Simulation summary

| formula | symmetry | system | functional | remark | theoretical energy band gap [eV] | lab value |
|---|---|---|---|---|---|---|
| wolframite-type NiMoO4 | - | -1% (010) biaxial strain | HSE12s | not the ground state | 3.8 | unstrained NiMoO4 (P2/c): band gap 1.7 eV (polycrystal, 295 K, optical reflectance edge) |
| HfSeTe | P3m1, #156 | +2% (0001) biaxial strain | DFT-LDA | - | 0.0 | - |
| MgMoN2 | P63/mmc | -1.5% biaxial strain in the (10-10) plane | DSH | - | 1.2 | - |
| Ta2O5 | Cmmm | at 3 GPa | HLE17 | - | 2.3 | Ta2O5 (phase not stated) at ambient pressure: band gap 3.9 eV |
| La2PtAu | R3m, #160 | - | HSE06 hybrid DFT | - | 0.0 | - |
| Nb6TaZn | I4/mmm, #139 | - | DFT-LDA | - | 0.0 | - |
| Ga6N5P | P31m | on the lattice of Al6N5P | r²SCAN+rVV10 | - | 2.2 | - |
| gamma-CuI | F-43m, #216 | under 1 GPa | GW (G₀W₀@PBE) | - | 2.2 | CuI (γ, zincblende, F-43m) at ambient pressure: band gap 3.12 eV (0 K, direct) |
| Be3ZnS3Te | R3m, #160 | - | HISS | - | 2.8 | - |
| MgMn2P2 | P-3m1, #164 | - | LDA+U | - | 0.0 | - |
| BiScO3 | R3c, #161 | - | DFT-LDA | - | 3.1 | - |
| La3YS6 | P3m1, #156 | - | r²SCAN+D3(BJ) | - | 2.5 | - |
| Mg2ZnCdPt2O8 | Imm2 | +1% uniaxial strain along [010] | HLE17 | - | 1.5 | - |
| Sc3SeS | P2/m, #10 | in the unit cell of In3SeS | DFT (PBEsol) | - | 0.0 | - |
| 4H-SnS2 | P63mc, #186 | under 4.5 GPa | r²SCAN+rVV10 | - | 1.1 | SnS2 (4-layer polytype, P63mc) at ambient pressure: band gap 2.22 eV (optical absorption) |
| Cr5Ta | P6/mmm, #191 | - | OFR2 | - | 0.0 | - |
| HgTl2F2 | I4/mmm, #139 | - | evGW@r²SCAN | - | 2.5 | - |
| Ta2TiSi3C6 | P3m1, #156 | +3.6% shear deformation between [0001] and [11-20] | HSE06 hybrid DFT | doubtful: the cell isn't fully relaxed | 0.0 | - |
| AuCoP | P4/nmm, #129 | - | DFT-LDA | - | 0.0 | - |
| PtNi5 | P-6m2, #187 | -0.75% (0001) biaxial strain | PBEsol+SOC | - | 0.0 | - |
| HfZrCdAg | P4mm, #99 | - | DFT (PBEsol) | - | 0.0 | - |
| W3Se2Te4 | P-6m2, #187 | -2.4% uniaxial deformation along [0001] | HISS | - | 0.5 | - |
| Mg3HgSe4 | R-3m, #166 | - | HSEsol | - | 0.9 | - |
| PbSnSSe | R3m, #160 | under 0.5 GPa | HSE06 hybrid DFT | - | 0.3 | - |
| LaNbO4 | I41/amd, #141 | - | HSEsol | - | 5.7 | LaNbO4 (monoclinic fergusonite, C2/c): band gap 4.35 eV (powder, UV-vis diffuse reflectance) |
| YZn3N3 | P63/mmc, #194 | - | r2SCAN meta-GGA | - | 0.9 | - |
| LiYPdSn | F-43m, #216 | - | PBE0 | - | 1.1 | - |
| TiZn2Si | P4/mmm, #123 | - | HSE06 hybrid DFT | - | 0.0 | - |
| Au2HgSiS3Te | Cm, #8 | +2.25% biaxial strain in (001), no Poisson relaxation | HSE06 hybrid DFT | - | 1.0 | - |
| CsNaCd2As2 | P-3m1 | - | HSE06 hybrid DFT | - | 0.6 | - |
| CsRbLa2O4 | P-6m2, #187 | +3% (0001) biaxial strain | revM11 | - | 9.5 | - |
| Rb2InBiI6 | R-3, #148 | -3.6% (11-20) biaxial strain | DFT-LDA | - | 0.6 | - |